First-principles data

Ta2WSi6 in I4/mmm, No. 139, (105) surface
functional: r2SCAN+rVV10
surface energy: 2.50 J/m2

Pb2ThS4 in I-42d, No. 122, wavelength: 193
functional: HSE06 with independent particles
absorption coefficient at 193 nm on HSE06's bands: 156.45 per μm
electronic permittivity by independent particles on HSE06's bands: 9.45

Mg3HgS4 in P-3m1, No. 164
functional: r2SCAN
density: 4.10 g/cm³
cohesive energy: 3.43 eV/atom

Zn5BeSe4Br4 in P222, No. 16
functional: a calculation of effective masses (r2SCAN on HSE06's structure, without spin-orbit coupling)
remark: or more
hole mass in the heaviest direction: 50 mₑ

PdSeS in P212121, No. 19
functional: r2SCAN+rVV10
energy of formation: -0.32 eV/atom

GaAs, (110) surface
functional: r2SCAN+rVV10
surface energy: 0.86 J/m2
expt.: surface energy = 0.76 J/m² (single crystal, (110) face, double cantilever beam)

BNOF6 in P1, No. 1
functional: a learned potential, on a structure that the potential relaxed and DFT didn't
volume by a learned potential, on a structure that it relaxed and DFT didn't: 11.97 Å³ per atom
formation energy by a learned potential, on a structure that it relaxed and DFT didn't: -1.603 eV per atom
energy above rivals by a learned potential, on a structure that it relaxed and DFT didn't: 70 meV per atom

YZrCoNiSb2 in R3m, No. 160, temperature: 300
functional: r2SCAN
lattice thermal conductivity along c at 300 K by the Boltzmann equation in r2SCAN: 9.47 W/(m K)

AlN in Fm-3m
functional: HSE06
energy of formation: -1.37 eV/atom
expt.: AlN (P63mc): formation enthalpy = -76.1 kcal/mol (298 K, dissociation pressure)

LiAl2NbN4 in P2/m, No. 10, start: HSE06
functional: G₀W₀@HSE06 with spin-orbit coupling
margin of the class by G0W0: 0.51 eV
inversion energy by G0W0 (negative if inverted): 0.51 eV

TlGaO3 in P63/mmc, No. 194
functional: HSE06
calculated band gap: 1.73 eV

CuHgZnAlTe4 in I-4, No. 82
functional: an optimally tuned hybrid with spin-orbit coupling
calculated band gap: 1.52 eV

SrTe in P63/mmc, No. 194
functional: HSE06
calculated least direct gap: 2.92 eV
expt.: SrTe (Fm-3m): smallest direct gap = 3.6 eV (optical spectroscopy)

Sr4Ni3H12 in Im-3m, No. 229
functional: r2SCAN
energy of formation: -0.51 eV/atom

NbFeRuAl in P4/nmm, No. 129, (100) surface, without spin polarization
functional: r2SCAN
surface energy: 2.85 J/m2

K3SbSe3 in P213, No. 198, temperature: 600, bands: hse06, doping: 21
functional: r2SCAN's bands fitted to HSE06's (with spin-orbit coupling)
band gap of the bands used, in HSE06 with spin-orbit coupling, negative for an overlap: 2.99 eV

GeAsSe in Pnna, No. 52
functional: HSE06+D3
energy of formation: -0.18 eV/atom

MgIn2O4 in R3m, No. 160
functional: r2SCAN
energy of formation: -2.07 eV/atom

Sn3IrF3 in Im-3, No. 204
functional: r2SCAN+rVV10
density: 7.75 g/cm³
cohesive energy: 4.67 eV/atom

Li2MgTaNb3O8 in R-3m, No. 166, gap: G0W0
functional: G₀W₀@r2SCAN
calculated least direct gap by G0W0, before the exciton: 2.63 eV

half-Heusler TaRuSb, gap: HSE06, wavelength: 365, period: 100, width: 30, height: 150
functional: an index that was given by hand
remark: a lower bound, with an index that was given by hand
wire-grid extinction ratio at 365 nm: 67.6 dB

AlCr(BO3)2 in R-3, temperature: 300
functional: r2SCAN+U
share of the heat-carrying phonons' scattering that is by four-phonon collisions at 300 K by the Boltzmann equation in r2SCAN+U: 2.3 %
free path beyond which half of the heat is carried at 300 K by the Boltzmann equation in r2SCAN+U: 58.7 nm

Ti10Ge5Si in I422, No. 97
functional: r2SCAN
net moment: 0.00 μB/atom

CoNi4Zn2Si8 in R-3m, spin-orbit: if heavy
functional: r2SCAN
logarithmic mean energy of the phonons that couple: 21.2 meV
London penetration depth without defects in r2SCAN, with any correction for spin-orbit coupling: 40 nm
coherence length without defects in r2SCAN, with any correction for spin-orbit coupling: 1156 nm
product of λ and the phonons' mean square energy in r2SCAN, with any correction for spin-orbit coupling: 353 meV²